DFT results

With DFT-PBEsol, we obtain for BaMg2Sb2 in P4/nmm a ΔH_f of -0.62 eV per atom.
With PW91, we obtain for Co3Ge5Ni5Si3 in Pm (remark: doubtful: it includes the strain energy of another functional's geometry) a ΔH_f of -0.35 eV per atom.
With DFT-PBE, we obtain for ordered Mg0.2Zn0.8S in R3m a ΔH_f of -0.93 eV per atom.
With DFT (LDA), we obtain for Al2As3Ga in Immm a ΔH_f of -0.20 eV per atom.
With PET-OMAD-S (machine-learned potential), we obtain for InGaPSb in Cm a ΔH_f of -0.12 eV per atom.
With DFT-PBEsol, we obtain for AgAsO3 in R-3c a ΔH_f of -0.63 eV per atom.
Calculations on rock-salt CdO with DFT (LDA) (remark: doubtful: it includes the strain energy of another functional's geometry) yield a ΔH_f of -1.28 eV per atom. When CdO (Fm-3m) is measured, the formation enthalpy is -258.2 kJ/mol (fcc, 298 K).
With DFT (LDA), we obtain for alpha-OSn in P4/nmm (remark: doubtful: it includes the strain energy of another functional's geometry) a ΔH_f of -1.52 eV per atom. In the lab, OSn (P4/nmm) shows a formation enthalpy of -285.8 kJ/mol (298 K, Barin thermochemical tables).
Calculations on MgN2Re in P63/mmc with DFT-PBEsol yield a ΔH_f of -0.45 eV per atom.
Calculations on HfTiSi4 in Amm2 with PET-OMat-S (machine-learned potential) yield a ΔH_f of -0.55 eV per atom.
With DFT-PBE, we obtain for C3Ta2V in P-3m1 a ΔH_f of -0.57 eV per atom.
With PET-OMAD-S (machine-learned potential), we obtain for an ultrathin sheet of S2Ta in R-3m (1 layer) (remark: doubtful: it includes the strain energy of another functional's geometry) a ΔH_f of -1.09 eV per atom.